DFT results

[DFT-PBE] silver metavanadate (AgVO₃) [#5]: volume = 26.7 Å³/atom; vs observed: AgVO3 (C2/c): volume = 14.08 Å³/atom (diffraction)
[r²SCAN+U] FeCuLi₅Cl₈ [#71]: volume = 17.6 Å³/atom
[DD-r²SCANH with spin-orbit coupling] MgSnB₂O₆ [#167]: computed band gap = 7.56 eV
[DFT-r2SCAN] Co₇Ge [#65]: largest atomic moment = 2.10 μB, magnetisation = 1.67 T, size of the spin polarisation at Fermi level = 65 %, lead of parallel spins over the best other order = 118 meV per magnetic atom
[r²SCAN+rVV10] Ni(OH)2 [P-3m1]: density = 4.11 g/cm³, energy above competing phases = 7 meV/atom, cohesive energy = 4.18 eV/atom; vs observed: density = 3.94 g/cm³ (X-ray)
[DFT-PBE] Ga₂Co₂Ge [#116]: volume = 13.9 Å³/atom
[r²SCAN+rVV10] Sc₂BiS₃Br₃ [#11]: formation energy = -1.59 eV/atom
[DD-r²SCANH with spin-orbit coupling] GaCuI₄ [#82]: computed band gap = 3.08 eV
[r²SCAN+rVV10] Bi₃MgCa₂Cs₃ [#67]: net magnetic moment = 0.00 μB/atom
[r²SCAN+rVV10] cesium tribromide (CsBr₃) [#140]: volume = 39.0 Å³/atom
[r²SCANh] Al₂CuPN₄ [#82]: net magnetic moment = 0.00 μB/atom
[DFT-r2SCAN] Na5Cr2Nb3O10 [P-6m2]: density = 5.13 g/cm³, energy above competing phases = 14 meV/atom, cohesive energy = 5.38 eV/atom
[r²SCAN+rVV10] Pt₂HgI₆ [#140]: net magnetic moment = 0.00 μB/atom
[DFT-r2SCAN] Ta5Zn18 [I4mm]: net magnetic moment = 0.00 μB/atom
[DFT-PBE] cubic perovskite EuCsF₃: formation energy = -3.31 eV/atom
[DFT-r2SCAN] GdGa3 [Pm-3m]: largest atomic moment = 7.12 μB, magnetisation = 0.00 T, size of the spin polarisation at Fermi level = 0.0 %, lead of parallel spins over the best other order = -39.4 meV per magnetic atom
[DFT-r2SCAN] NiK₂Cs₂O₄ [#59] (remark: the magnetic order is undecided): net magnetic moment = 0.44 μB/atom
[r²SCAN+U] Na₂MoO₆Se [#198]: computed band gap = 3.52 eV
[DFT-HSE06] Ag₃LiRbCl₅ [#1]: formation energy = -1.16 eV/atom
[DFT-PBE] manganese arsenide (MnAs) [#62]: net magnetic moment = 0.90 μB/atom; vs observed: MnAs (phase not stated): saturation moment per atom = 1.7 μB (saturation moment at 0 K)
[r²SCAN+rVV10] uranyl selenite (UO₂(SeO₃)) [#11]: net magnetic moment = 0.00 μB/atom
[r²SCAN+U] vanadyl phosphate (VO(PO₄)) [#129]: density = 3.26 g/cm³, energy above competing phases = 18 meV/atom
[DFT-PBE] Ta5Os3B4 [Pmmm]: volume = 12.7 Å³/atom
[DFT-r2SCAN] Mn₃YO₆ [#12]: volume = 11.5 Å³/atom